{"compound": "Pd2Si", "space_group": "P-62m", "system": "-1.2% uniaxial strain along [1-100]", "method": "DFT (PBEsol)", "V/N [Å^3/atom]": 14, "measured": "unstrained Pd2Si (P-62m): volume 13.94 Å³/atom (diffraction)"}
{"compound": "Ti2Ag", "space_group": "I4/mmm", "system": "on the lattice of Zr2Ag", "method": "DFT-LDA", "lowest Γ-point phonon frequency excluding acoustic modes (imaginary reported as negative) [cm-1]": 72.99}